HSEsol gives CaBePH (P3m1) a wavenumber of the lowest-lying optical phonon at the Brillouin zone centre (negative if imaginary) of 229.8 1/cm. HSE06 gives MgIn2S4 (P-42m) a wavenumber of the lowest-lying optical phonon at the Brillouin zone centre (negative if imaginary) of 70.10 1/cm. r²SCAN gives MgGa₂GeN₄ (I4̄2m) (-1% uniaxial strain along [001]) a mean atomic volume of 11.5 A^3/atom. HSE06 gives Rb₂ZrCl₂I₄ (C2/m) (+1% biaxial strain in the (001) plane) a length of lattice vector a of 13.33 angstrom, a length of lattice vector b of 8.357 angstrom, a c of 6.756 angstrom, a theoretical density of 3.777 g/cm^3, an average nearest-neighbour interatomic distance of 2.878 angstrom and a minimum first-shell coordination distance d_min of Zr of 2.438 angstrom. r²SCAN gives YAgS₂ (P2/m) a directionally averaged hole effective mass (harmonic mean) of 0.445 m₀. r²SCAN predicts that B₇N₄P₃ (I4̄m2) (remark: without LO-TO splitting) has a highest phonon wavenumber at q = 0 (without LO–TO splitting) of 1075 1/cm. r²SCAN gives WPtCd (P4/nmm) (-1.5% biaxial strain in the (001) plane) a mean atomic volume of 16.6 A^3/atom. r²SCAN gives GaAl₂B₂P₅ (R3m) a mean atomic volume of 16.9 A^3/atom. HSE06 predicts that BaPdSnSi2 (I4mm) (+3% shear strain between [001] and [110]) has a calculated energy band gap of 0.00 eV. PET-MAD-S 1.6 (machine-learned potential) gives Pb₆S₃Se₂Te (C2/m) a wavenumber of the lowest-lying optical phonon at the Brillouin zone centre (negative if imaginary) of 27.58 1/cm. r²SCAN gives Mg2ZnO3 (I4/mmm) (-1.2% uniaxial strain along [110]) a length of lattice vector a of 2.977 angstrom, a c of 12.70 angstrom, a theoretical density of 4.780 g/cm^3, an average nearest-neighbour interatomic distance of 2.089 angstrom, a minimum first-shell coordination distance d_min of Zn of 2.088 angstrom and a largest Zn–ligand distance in the first coordination shell of 2.140 angstrom. PBEsol+SOC predicts that RbPtH₂ (Cmcm) (remark: doubtful: the k-mesh, or the interpolation on it, may be too coarse) has a D(E) averaged from about 0.2 eV below to about 0.2 eV above EF of 0.141 states/eV per atom. PBEsol predicts that CdPbPAs (R3m) has a ΔHf of 0.11 eV/atom. PET-MAD-S 1.6 (machine-learned potential) predicts that Si₅C₄Ge (I4̄) has a ΔHf of 0.01 eV/atom. HSE06+D3 predicts that Si2SSe3 (Cm) has a calculated energy band gap of 3.21 eV. PBEsol gives LaIn2BiTeS3 (Pm) a directionally averaged hole effective mass (harmonic mean) of 0.107 m₀, a GH of 14.19 GPa, a Hill-averaged Young's modulus of 36.72 GPa, a highest Gamma-point phonon wavenumber of the calculated cell of 245.6 1/cm, a ΔE_mix vs. P2/m LaIn₂BiTe₄ and P2/m LaIn₂BiS₄ of -5.294 meV atom⁻¹ and a VRH Poisson's ratio of 0.294. MACE-MPA-0 (machine-learned potential) gives LuScCu₂O₂Te₂ (P4mm) an elastic stiffness c11 of 124.9 GPa, an elastic stiffness c12 of 30.32 GPa, an elastic stiffness c13 of 38.79 GPa, an elastic stiffness c33 of 89.31 GPa and an elastic stiffness c44 of -1.60 GPa. LDA predicts that TeS₂ (tellurium disulfide) (R3̄m) (-2% biaxial strain in the (0001) plane) has a wavenumber of the lowest-lying optical phonon at the Brillouin zone centre (negative if imaginary) of 127.9 1/cm. r²SCAN predicts that W₃Cu (Immm) has a ΔHf of 0.36 eV/atom. MACE-MPA-0+D3(BJ) (machine-learned potential) predicts that AlScGe₂O₇ (C2) has a GH of 44.57 GPa, a Hill-averaged Young's modulus of 122.0 GPa, a VRH Poisson's ratio of 0.369, an isotropic aggregate VP of 7.046 km s⁻¹, an aggregate shear-wave velocity VS of 3.212 km s⁻¹ and a Debye temperature ΘD from the average sound velocity of 477.5 K. PBEsol predicts that AuLi (P2₁3) (on the lattice of AuZn) has a calculated energy band gap of 0.00 eV. PBEsol predicts that Ga4NP2As (P-4m2) has a ΔHf of -0.26 eV/atom. r²SCAN predicts that TaNb2Mo2Rh (I4mm) (at 4 GPa) has a length of lattice vector a of 4.528 angstrom, a c of 18.95 angstrom, a theoretical density of 11.31 g/cm^3, an average nearest-neighbour interatomic distance of 2.736 angstrom, a minimum first-shell coordination distance d_min of Nb of 2.714 angstrom and a largest Nb–ligand distance in the first coordination shell of 3.220 angstrom. PBEsol predicts that Ge2Sn4SiC (Amm2) (+0.8% uniaxial strain along [100]) has a calculated energy band gap of 0.00 eV. HSE06 gives TiNbMoRu (F4̄3m) a D(E) averaged from about 0.2 eV below to about 0.2 eV above EF of 0.674 states/eV per atom, a Fermi velocity averaged over the Fermi surface of 4.570 10⁵ m/s, a GH of 102.8 GPa, a Hill-averaged Young's modulus of 269.1 GPa, an elastic stiffness c11 of 438.9 GPa and an elastic stiffness c12 of 131.5 GPa. In experiments on LaFeO3 (Pnma), the highest zone-centre phonon is 642 cm⁻¹ (at 80 K, by Raman scattering, on a powder). PET-OMat-S (machine-learned potential) predicts that cubic perovskite lanthanum ferrite (remark: without LO-TO splitting) has a highest phonon wavenumber at q = 0 (without LO–TO splitting) of 612 1/cm. revPBE0 gives stannite-type Cu₂CdSnTe₄ (-1.6% uniaxial strain along [001]) a mean atomic volume of 31.0 A^3/atom. PBEsol predicts that HfNb₂Rh₆Zn₃ (Immm) has a ΔHf of -0.59 eV/atom. HSE06 predicts that Fr₂AgGaF₆ (Fm3̄m) (+0.75% biaxial strain in the (111) plane) has a mean atomic volume of 18.4 A^3/atom. r2SCAN+D3(BJ)-ATM predicts that Li₂TiTeO₆ (R3) has a ΔHf of -2.20 eV/atom. PET-OMAD-S (machine-learned potential) predicts that MgTaCu₂ (Fm3̄m) has a compression modulus of 134 GPa. PBEsol predicts that KRbAuBr₃Cl (Pm) has an isotropic aggregate VP of 2.238 km s⁻¹, an aggregate shear-wave velocity VS of 1.261 km s⁻¹ and a Debye temperature ΘD from the average sound velocity of 129.4 K.